Simulation summary

Compound & Symmetry & System & Functional & Remark & Result & measured \\
\hline
Sc4Hf3O12 & No. 2 & - & r²SCAN & - & cell volume per atom 12 Å³ per atom & - \\
Zr3Zn2O & No. 213 & C interstitial & r²SCAN & with one O atom pushed out of its site, with the framework broken & binding energy of a single interstitial C atom -0.50 eV & - \\
SbAs & R3m & (01-12) surface & LDA & - & surface energy γ 0.5 J/m^2 & - \\
Cu3NbTe2Se2 & No. 35 & - & HSE06 & - & calculated minimum vertical gap between the valence and conduction bands 2.12 eV & - \\
Ce3Au2Sb3(10-13) slab & No. 194 & - & r²SCAN & - & surface energy γ 0.9 J/m^2 & - \\
vysotskite (palladium sulfide) & - & Ag interstitial & the study of a defect (r²SCAN, against HSE06's band edges) & - & energy of formation of the defect with the Fermi energy at the gap centre, in the growth limit that favours it 1.39 eV; interstitial E_f at EF = Eg/2 (elemental chemical potential) 1.39 eV & - \\
Nd2O3 & Ia-3 & - & HSE06 & 4f levels left out & calculated minimum vertical gap between the valence and conduction bands 5.17 eV; calculated band gap in the presence of spin-orbit coupling 5.10 eV & Nd2O3 (C-form, Ia-3): optical gap = 4.0 eV (film, 298 K, UV absorption edge); Nd2O3 (Ia-3): optical gap = 4.8 eV (give or take 0.1, at an unstated temperature, by spectroscopic ellipsometry, on an epitaxial film) \\
In5As3S3 & No. 8 & - & r²SCAN+rVV10 & - & density 4.92 g/cm3; formation energy with respect to competing phases 38 meV per atom; cohesive energy (E_coh) 3.39 eV per atom & - \\